{"formula": "MoWB", "sg": "P4/nbm", "case": "2/2 superlattice", "xc": "DFT (r2SCAN)", "ΔHf [eV/atom]": -0.30}
{"formula": "fcc Ni", "xc": "GW (G₀W₀@PBEsol)", "calculated energy gap [eV]": 0.00, "experiment": "band gap = 0 eV (a metal, no gap)"}
{"formula": "ordered Ba0.5Sr0.5Ga3Al", "sg": "P4mm", "case": "1/1 superlattice", "xc": "MACE-MPA-0 (machine-learned potential)", "modulus of rigidity (Hill average) [GPa]": 24.24, "Young's modulus E in the Hill approximation [GPa]": 61.80, "Poisson's ratio (Voigt–Reuss–Hill average)": 0.275, "longitudinal wave velocity of the polycrystalline aggregate [km/s]": 3.914, "polycrystalline transverse sound velocity [km/s]": 2.181, "elastic Debye temperature θD [K]": 255.2}
{"formula": "ScNiGa", "sg": "Imma", "xc": "hybrid DFT (HSE06)", "calculated energy gap [eV]": 0.00}
{"formula": "ordered Zn0.5Cd0.5CN2", "sg": "R-3m", "case": "1/1 superlattice", "xc": "HSE03", "strong-absorption onset (α = 10 μm⁻¹) [eV]": 4.995, "reflectance R at λ = 589 nm [%]": 12.93, "real part of the complex refractive index at 589 nm": 2.123, "imaginary part of the refractive index at 589 nm": 0.000, "real part of the complex refractive index at 193 nm": 2.082, "imaginary part of the refractive index at 193 nm": 1.186}
{"formula": "Nb2SiB", "sg": "P63/mmc", "xc": "DFT (PBEsol)", "ΔHf [eV/atom]": -0.60}
{"formula": "Ta3FeNi", "sg": "Cmmm", "case": "1/1 superlattice", "xc": "DFT (PBEsol)", "ΔHf [eV/atom]": -0.06}
{"formula": "CoNi3Se2S2", "sg": "P-42m", "case": "2/2 superlattice", "xc": "hybrid DFT (HSE06)", "remark": "doubtful", "calculated energy gap [eV]": 0.00}